Calculated properties

- GaAlB2P4 in Amm2: DFT (LDA) volume per atom 15 Å³ per atom
- half-Heusler ZrCoAs, (001)-plane biaxial strain: +1.2%: PET-OMat-S (machine-learned potential) frequency of the lowest Γ-point optical mode (negative values denote imaginary frequencies) 198.2 1/cm, direction-averaged lattice contribution to the thermal conductivity at room temperature 17.04 W/(m·K), lattice contribution to the thermal conductivity normal to the c axis at room temperature 16.79 W/(m·K), κL along the c axis at room temperature 17.54 W/(m·K), directionally averaged lattice thermal conductivity at room temperature without isotope scattering 17.58 W/(m·K)
- Na2SrSiO4 in I-42m: DFT-PBEsol static dielectric constant κ 20
- RhPdCuAl in F-43m, at 12 gigapascals: SOGGA (remark: without LO-TO splitting) highest phonon wavenumber at q = 0 (without LO–TO splitting) 332 1/cm
- Pd3In in Pm-3m: r2SCAN+rVV10 volume per atom 16 Å³ per atom
- Mg2ZnI6 in C2/m: r2SCAN+D4 electron band mass 0.89 mₑ
- MoSi2-type Au2Al, (001)-plane biaxial strain: +0.5%: WC DOS near EF (about ±0.2 eV) 0.243 states/eV per atom, mean magnitude of the group velocity on the Fermi surface 11.48 10⁵ m/s
- CsMgAs in P4/nmm: BEEF-vdW calculated Eg (direct) 1.109 eV
- Ca4CdCuO6 in C2/m: DFT-PBEsol Voigt–Reuss–Hill shear modulus 49.36 GPa, polycrystalline Young's modulus (Hill) 128.9 GPa, maximum zone-centre phonon frequency ω_max of the modelled cell 706.3 1/cm, maximum site-projected spin moment 0.497 μ_B, Poisson's ratio (Hill) 0.306, aggregate compressional wave velocity VP 6.213 km s⁻¹
- In4AsP2Te in Cmmm: MS0 DOS near EF (about ±0.2 eV) 0.358 states/eV per atom
- Sn2Ge2S3Se in Cm, +2% biaxial strain in the (001) plane: DFT-r2SCAN (remark: doubtful: it relaxed to a cell whose proportions differ from the given one's by over 8%; without LO-TO splitting) highest phonon wavenumber at q = 0 (without LO–TO splitting) 260 1/cm
- Rb2MgSiO4 in I-42m: HSE06+BSE binding energy Eb of the lowest-energy direct exciton 0.815 eV, energy of the lowest optically active exciton 4.595 eV, RI at 589 nm (incl. excitons) 1.782
- Hf3BN2 in Immm, (001)-plane biaxial strain: -2.25%: DFT-r2SCAN DOS near EF (about ±0.2 eV) 0.219 states/eV per atom, average in-plane stress (tensile positive) -13.04 GPa
- TaIr2Cu in I4/mmm, (001)-plane biaxial strain: -1.6%: DFT-PBEsol volume per atom 14 Å³ per atom
- BiScO3 in R3c: PET-MAD-S 1.6 (machine-learned potential) volume per atom 14 Å³ per atom [lab value: BiScO3 (C2): volume = 13.73 Å³/atom (diffraction)]
- MgCd5ZnTe7 in R3m: DFT-r2SCAN electron band mass 0.12 mₑ